Computed values

KLiPdCl6 (P312), -0.8% biaxial strain in the (11-20) plane by DFT (PBEsol) (remark: without LO-TO splitting) => highest phonon wavenumber at q = 0 (without LO–TO splitting) 351 cm⁻¹
CaBi2S4 (Cmcm) by PET-OMat-S (machine-learned potential) (remark: without LO-TO splitting) => highest phonon wavenumber at q = 0 (without LO–TO splitting) 279 cm⁻¹
cubic lithium hafnium iridium germanide (LiHfIrGe) (F$\bar{4}$3m, No. 216), under +3% shear between [001] and [110] by DFT (PBEsol) (remark: without LO-TO splitting) => highest phonon wavenumber at q = 0 (without LO–TO splitting) 418 cm⁻¹
cubic SiSe$_2$ (Pa$\bar{3}$, No. 205) by DFT (r2SCAN) (remark: without LO-TO splitting) => highest phonon wavenumber at q = 0 (without LO–TO splitting) 318 cm⁻¹ [observed: SiSe2 (bulk chain structure of edge-sharing tetrahedra, Ibam): highest zone-centre phonon 515 cm⁻¹ (Raman)]
Cs2TeO4 (I-42m), on the lattice of Rb2TeO4 by DFT (r2SCAN) (remark: without LO-TO splitting) => highest phonon wavenumber at q = 0 (without LO–TO splitting) 815 cm⁻¹
InGa6As5Sb2 (Imm2), at 3 GPa by DFT (r2SCAN) (remark: without LO-TO splitting) => highest phonon wavenumber at q = 0 (without LO–TO splitting) 278 cm⁻¹
tetragonal Li-Co compound Li$_4$Co (I4/m, No. 87) by DFT (PBEsol) (remark: without LO-TO splitting) => highest phonon wavenumber at q = 0 (without LO–TO splitting) 397 cm⁻¹
cubic calcium aluminum fluoride (CaAlF$_6$) (Fm$\bar{3}$m, No. 225) by HSEsol (remark: without LO-TO splitting) => highest phonon wavenumber at q = 0 (without LO–TO splitting) 607 cm⁻¹